Computed values

According to PET-MAD-S 1.6 (machine-learned potential), Fr$_3$RbAu$_4$ (No. 47) (remark: without LO-TO splitting) has an ω$_{max}$(Γ) of 74 1/cm.
At the rVV10 level, C$_2$N$_2$O$_6$S$_2$ (No. 15) (pressurized to 3 GPa) (remark: without LO-TO splitting) shows an ω$_{max}$(Γ) of 1638 1/cm.
According to MACE-MPA-0 (machine-learned potential), Co$_3$BSn (No. 221) (remark: without LO-TO splitting) has an ω$_{max}$(Γ) of 582 1/cm.
According to PBEsol, rhombohedral InGaAl₅N₇ (R3m) (remark: without LO-TO splitting) has an ω$_{max}$(Γ) of 846 1/cm.
According to PET-OMAD-S (machine-learned potential), MgLa2Cu3Al4 (P-4m2) (remark: doubtful: it relaxed to a cell whose proportions differ from the given one's by over 8%; without LO-TO splitting) has an ω$_{max}$(Γ) of 327 1/cm.
According to rVV10, triclinic C₁₀H₁₀AuN₂Se₈ (P1̄, No. 2) (remark: without LO-TO splitting) has an ω$_{max}$(Γ) of 3039 1/cm.
According to rev-vdW-DF2, CO$_2$ (No. 62) (remark: without LO-TO splitting) has an ω$_{max}$(Γ) of 2331 1/cm. When CO2 (alpha-CO2 (cubic), Pa-3) is measured, the highest zone-centre phonon is 2344 cm⁻¹ (film, 65 K, infrared transmission spectroscopy).
According to MACE-MPA-0 (machine-learned potential), TiMnFePt (No. 216) (remark: without LO-TO splitting) has an ω$_{max}$(Γ) of 226 1/cm.
According to LDA, Pd$_4$Ag$_2$ZnCd (No. 123) (remark: without LO-TO splitting) has an ω$_{max}$(Γ) of 229 1/cm.
According to PET-MAD-S 1.6 (machine-learned potential), GaBSbAs (No. 25) (remark: without LO-TO splitting) has an ω$_{max}$(Γ) of 573 1/cm.
According to PET-OMat-S (machine-learned potential), CsMg$_4$Bi$_3$ (No. 123) (remark: without LO-TO splitting) has an ω$_{max}$(Γ) of 236 1/cm.
At the MACE-MPA-0 (machine-learned potential) level, ScZn$_2$SbO$_6$ (No. 146) (remark: without LO-TO splitting) shows an ω$_{max}$(Γ) of 691 1/cm.
According to MACE-MPA-0+D3(BJ) (machine-learned potential), Pb2Hg2S3Se (R3m) (remark: without LO-TO splitting) has an ω$_{max}$(Γ) of 232 1/cm.
According to SevenNet-l3i5 (machine-learned potential), AuAg4 (Immm) (remark: without LO-TO splitting) has an ω$_{max}$(Γ) of 142 1/cm.
At the r2SCAN level, LuCuO$_2$ (No. 194) (remark: without LO-TO splitting) shows an ω$_{max}$(Γ) of 747 1/cm.
At the PET-OMAD-S (machine-learned potential) level, Sr$_2$PtAuIn$_{12}$ (No. 139) (remark: without LO-TO splitting) shows an ω$_{max}$(Γ) of 183 1/cm.